Compound	Space group	System	expt.	Theory	Remark	Calculated E_gap [eV]
RuIr₇	#225	-	-	WC	-	0.0
Hf2ZrTiN4	C2/m	-	-	SCAN	-	0.0
Ag₃POTe₃	#8	-	-	mBEEF	-	0.4
ScIrRh2	P4/mmm	-	-	DFT (LDA)	-	0.0
BaSrLuFeO₆	#216	-	-	SCAN0	-	2.5
CaIn₂Te₄	#97	-3% biaxial strain in the (001) plane	-	TASK	-	1.3
Hf₄InC₃	#194	-	-	DFT-HSE06	-	0.0
Al₅Ga₂P₆As	#160	at 4 GPa	-	DFT-HSE06	-	2.0
C₁₂H₁₆Cl₂CuN₄O₂	#2	-	-	DFT-PBEsol	-	1.3
Ge₂Ga₂S₅	#164	-	-	HSE03	-	0.0
MgZn₅S₆	#21	-3% uniaxial strain along [001]	-	M05	-	4.4
TiMoTaC3	P3m1	-3% uniaxial strain along [0001], other dimensions held	-	DFT-r2SCAN	-	0.0
CuInSi₂O₆	#146	-	-	DFT-HSE06	-	2.2
ordered GeS₀.₇₅Se₀.₂₅	#25	-	-	r2SCAN+rVV10	-	0.5
Zr₅PtFe₄	#123	spins alternating (100) planes	-	DFT-PBEsol	-	0.0
SrFeHgGa₂	#123	-	-	vdW-DF	not the ground state; doubtful	0.0
NiCo₂Cu₂Al	#44	on the lattice of IrCo2Cu2Al	-	DFT-HSE06	-	0.0
C2Si3	Imma	at 1.5 GPa	-	AM05	-	0.0
SnGeSi2N4	I-4	-	-	DFT (LDA)	-	0.0
Ag₂InSbSe₄	#42	-	-	DFT-HSE06	-	1.0
La2Se2HF	P-6m2	-	-	DD-r2SCANH	-	3.1
Pt₂Sn₃	#11	+3% biaxial strain in the (010) plane	-	DFT-HSE06	-	0.0
TiPt₂S₂Se₄	#8	on the lattice of ZrPt2S2Se4	-	DFT (LDA)	doubtful: the gap is so narrow that the bands may be crossed or inverted	0.1
Ta₂PdS₆	#12	+3% biaxial strain in the (100) plane	Ta2PdS6 (C2/m): band gap = 0.82 eV (nanostructure, 3 layers)	vdW-DF-C09	-	0.0
Ca₅MgTe₅S	#8	-	-	WC	-	1.5
Cd₃AsCl₃	#6	-	-	DD-PBE0	-	2.3
CoAg	R-3m	at 4 GPa	-	DFT (LDA)	-	0.0
W₃VS₆Te₂	#44	-	-	HSE06+D3(BJ)	-	0.0
V5Se2	I4/mmm	+3% shear strain between [100] and [001]	-	HSE12	-	0.0
Sn₅Pb₃Si₂	#44	-3% biaxial strain in the (010) plane	-	MVS	-	0.0
Mg5SnSTeSe4	Cm	-	-	DFT-HSE06	-	1.4
Sc₆Ru₃Rh₂	#71	-	-	DFT-HSE06	-	0.0